DFT results

We ran HSE06 on Mo₃Rh₂Co (space group P6̄m2, #187) (at 8 GPa) (remark: doubtful: the run may have ended in a false, metastable or unconverged electronic or spin state) and found that its net magnetic moment μ is 0.37 Bohr magnetons per atom. We ran LDA+U on Fe2BiSbO8 (space group Immm) (remark: not the ground state) and found that its net magnetic moment μ is 0.83 Bohr magnetons per atom. When PrAuSi (space group P6₃mc, #186) is calculated with HSEsol, the net magnetic moment μ is 0.68 Bohr magnetons per atom. When Li₂OsCl₆ (space group R3̄, #148) is calculated with PBEsol, the net magnetic moment μ is 0.22 Bohr magnetons per atom. When Sr2OsRuFe2Si4 (space group C222) is calculated with LDA (remark: not the ground state), the net magnetic moment μ is 0.26 Bohr magnetons per atom. When YbCo₂ (space group Fd3̄m, #227) is calculated with PBEsol (remark: doubtful), the net magnetic moment μ is 0.89 Bohr magnetons per atom. When WRe2S5Te (space group P3m1) is calculated with r²SCAN+D3(BJ)+SOC (remark: doubtful), the net magnetic moment μ is 0.10 Bohr magnetons per atom. When Mn₃V₂O₈ (space group P1̄, #2) (on the lattice of Zn3V2O8) is calculated with r²SCAN+rVV10, the net magnetic moment μ is 1.15 Bohr magnetons per atom. When ordered Sr₀.₅Ca₀.₅IrFeSn₂ (space group C222, #21) is calculated with r2SCAN (remark: not the ground state), the net magnetic moment μ is 0.61 Bohr magnetons per atom. We ran AM05 on TiPdIn (space group Cmcm) (on the lattice of HfPdIn) and found that its net magnetic moment μ is 0.10 Bohr magnetons per atom. We ran PBEsol on LuScTi₄Co₆ (space group I4/mmm, #139) (at 7.5 GPa) and found that its net magnetic moment μ is 0.03 Bohr magnetons per atom. We ran HISS on CoCu₂In₂ (space group P3m1, #156) (at 16 GPa) and found that its net magnetic moment μ is 0.35 Bohr magnetons per atom. When MnCo5P (space group P4/mmm) is calculated with WC, the net magnetic moment μ is 0.26 Bohr magnetons per atom. When Sc₂CoIn (space group P4/mmm, #123) (-0.5% biaxial strain in the (100) plane) is calculated with WC, the net magnetic moment μ is 0.18 Bohr magnetons per atom. We ran PBEsol on YTiInAl (space group P4mm, #99) (on the lattice of YScInAl) and found that its net magnetic moment μ is 0.21 Bohr magnetons per atom. When Cu₄MnSe₄ (space group I4̄2m, #121) (at 16 GPa) is calculated with PBEsol+SOC, the net magnetic moment μ is 0.33 Bohr magnetons per atom. In experiments on unstrained LaFeO3 (orthorhombic perovskite, Pnma), the saturation moment per atom is 0.0088 μB (single crystal, in a saturating field, weak ferromagnetic moment of canted antiferromagnet, bulk). We ran BEEF-vdW on rhombohedral LaFeO₃ (space group R3̄c, #167) (+2.4% biaxial strain in the (0001) plane) and found that its net magnetic moment μ is 0.77 Bohr magnetons per atom. We ran OFR2 on MoTeS₄ (space group P2/m, #10) and found that its net magnetic moment μ is 0.33 Bohr magnetons per atom. We ran r²SCAN+rVV10 on YMn₂Si₂ (space group Fmmm, #69) and found that its net magnetic moment μ is 0.88 Bohr magnetons per atom. As measured, CrFeCoGa (F-43m) has a saturation moment per atom of 0.5175 μB (cubic quaternary Heusler, LiMgPdSn type, 8 K, magnetisation isotherm). We ran SCAN on quaternary Heusler CrFeCoGa (remark: doubtful: the cells may be in different spin or electronic states, so their differences needn't come from the stated change) and found that its net magnetic moment μ is 0.92 Bohr magnetons per atom. When Heusler TaCo₂Ga (-2.4% biaxial strain in the (001) plane) is calculated with PBEsol, the net magnetic moment μ is 0.40 Bohr magnetons per atom. When CsLiMnTe₂ (space group I4̄m2, #119) (+0.8% biaxial strain in the (001) plane) is calculated with MS-B86bl (remark: not the ground state), the net magnetic moment μ is 1.00 Bohr magnetons per atom. We ran r²SCAN+rVV10 on CoCr₂SnO₆ (space group R3, #146) and found that its net magnetic moment μ is 0.30 Bohr magnetons per atom. We ran r²SCAN+rVV10 on Ba2ZrFeO6 (space group Fm-3m) and found that its net magnetic moment μ is 0.40 Bohr magnetons per atom. When 2H-VS₂ (space group P6₃/mmc, #194) is calculated with HSE06, the net magnetic moment μ is 0.33 Bohr magnetons per atom. We ran LAK on B2 NiMn (space group Pm-3m) and found that its net magnetic moment μ is 2.47 Bohr magnetons per atom. When Co2B (I4/mcm) is measured, the net moment is 0.54 μB/atom (at a low temperature, by magnetometry, on a single crystal). When Co₂B (space group I4/mcm, #140) (at 8 GPa) is calculated with LDA, the net magnetic moment μ is 0.45 Bohr magnetons per atom. When Pd₂Co₃ (space group I4/mmm, #139) is calculated with r2SCAN, the net magnetic moment μ is 1.28 Bohr magnetons per atom. When L10 PtMn (+2.25% biaxial strain in the (110) plane) is calculated with SCAN, the net magnetic moment μ is 0.00 Bohr magnetons per atom. When NbMo2CrO6 (space group R3) (on the lattice of VMo2CrO6) is calculated with r2SCAN (remark: doubtful), the net magnetic moment μ is 0.10 Bohr magnetons per atom. As measured, CrPt3 (Pm-3m) has a saturation moment per atom of 0.545 μB (Cu3Au type, 0 K, ordered state). When Cu3Au-type CrPt₃ is calculated with SCAN, the net magnetic moment μ is 0.77 Bohr magnetons per atom. We ran HISS on Cd₂MnI₆ (space group P3̄1m, #162) (on the lattice of Ca2MnI6) and found that its net magnetic moment μ is 0.56 Bohr magnetons per atom.